Calculated properties

* TiZr2SiO8 (No. 12): MACE-MPA-0 (machine-learned potential) bulk modulus 212 GPa
* RuRh (No. 123): r2SCAN meta-GGA bulk modulus 311 GPa
* vacancy-ordered double perovskite Cs2SnI6: DFT-LDA bulk modulus 17 GPa
* Zn2Sc3GaO8 (R-3m): DFT (PBE) bulk modulus 151 GPa
* ordered Ge2Sn0.5Si0.5N4 (No. 6): PET-MAD-S 1.6+D3(BJ) (machine-learned potential) bulk modulus 155 GPa
* ZnHg8S3Te6 (No. 157): PET-OMat-S (machine-learned potential) bulk modulus 38 GPa
* Ga4AlP4N (No. 8): SevenNet-0 (machine-learned potential) bulk modulus 72 GPa
* Sn2Si2Ge3C (No. 42): MACE-MPA-0 (machine-learned potential) bulk modulus 60 GPa
* MgO (No. 216): rigid-ion Morse (force field) bulk modulus 121 GPa [experiment: MgO (phase not stated): bulk modulus = 163.9 GPa (single crystal, 173 K, from single-crystal elastic constants)]
* rock-salt PbSe (No. 225): DFT (PBE) bulk modulus 46 GPa [experiment: bulk modulus = 54.1 GPa]
* Fe4Pt3Pd (No. 65): EAM (force field) bulk modulus 206 GPa
* rock-salt NbC: revPBE bulk modulus 298 GPa [experiment: bulk modulus = 300 GPa (room-temperature experiment of Brown et al. 1966)]
* Al5GaAs4Sb2 (No. 8): PET-OMat-S (machine-learned potential) bulk modulus 59 GPa
* MoGeSi (No. 31): MACE-MPA-0 (machine-learned potential) bulk modulus 190 GPa
* Ti2NbCN2 (No. 71): SevenNet-l3i5 (machine-learned potential) bulk modulus 282 GPa
* Be3La2As4 (No. 187): PET-MAD-S 1.6 (machine-learned potential) bulk modulus 63 GPa